Simulation summary

crystal	space group	system	experiment	method	remark	result
ordered ZnSnP$_{1.5}$As$_{0.5}$	C2, no. 5	(010) biaxial strain, ε$_∥$ = +2%, ε$_⊥$ = 0	-	DFT (PBE)	-	energy relative to the unstrained cell 7.972 meV/atom; mean in-plane stress, positive in tension 2.517 GPa
ordered Ga$_{0.25}$Al$_{0.75}$P$_{0.5}$Sb$_{0.5}$	P-4m2, no. 115	(001) biaxial strain, ε$_∥$ = +3%, ε$_⊥$ = 0	-	PBE0	-	calculated smallest direct gap 2.015 eV
wolframite-type nickel tungsten oxide	-	uniaxial ε_[100] = +3%, ε$_⊥$ = 0	unstrained NiWO4 (monoclinic wolframite, P2/c): highest zone-centre phonon 892 cm⁻¹ (single crystal, 300 K, polarized Raman scattering)	DFT (PBEsol)	not the ground state; without LO-TO splitting	highest zone-center phonon 810 cm-1
Al$_5$CuS$_8$	F-43m, no. 216	-	-	PET-OMat-S+D3(BJ) (machine-learned potential)	-	volume 17.3 Å³/atom